| crystal | space group | system | method | remark | result | measured |
|---|---|---|---|---|---|---|
| SiC (carborundum) | P-6m2 | -1.5% biaxial strain in the (0001) plane | DFT-HSE06 | - | calculated E_g^dir 2.806 eV | unstrained SiC (cubic, F-43m): smallest direct gap = 6.0 eV (300 K) |
| TiMo | Pm-3m | - | DFT-r2SCAN | - | electronic density of states near the Fermi level (within about 0.2 eV) 1.728 states/eV per atom; average v_F 4.232 10⁵ m/s | - |
| CaCuS2 | P4/mmm | - | DFT (LDA) | - | formation energy from the elements -1.2 eV per atom | - |
| NaZnSb (sodium zinc antimonide) | P4/nmm | +2% biaxial strain in the (001) plane, other dimensions held | PET-OMAD-S (machine-learned potential) | - | strain energy 4.804 meV per atom; half-trace of the in-plane stress tensor (compression negative) 1.537 GPa | - |
| ScLiGe | P63mc | - | DFT-PBEsol | - | calculated band gap E_g 0.0 eV | - |
| WTaNb2C4 | P4/mmm | - | DFT-r2SCAN | without LO-TO splitting | top zone-centre optical mode 605 cm-1 | - |
| BeSO4 | I-4 | -2.4% biaxial strain in the (001) plane | HSE06@PBE | - | calculated band gap E_g 9.1 eV | - |
| T2-MgAl2C2 | - | - | DFT-PBEsol | - | unit-cell parameter a 3.376 Å; c-axis length 5.771 Å; density ρ 2.982 g/cm³; mean distance to the closest neighbouring atom 2.102 Å; smallest first-neighbour distance of magnesium 2.492 Å; longest center-to-vertex distance in the Mg coordination polyhedron 2.806 Å | a = 3.377, c = 5.807 Å (single crystal, single-crystal X-ray diffraction) |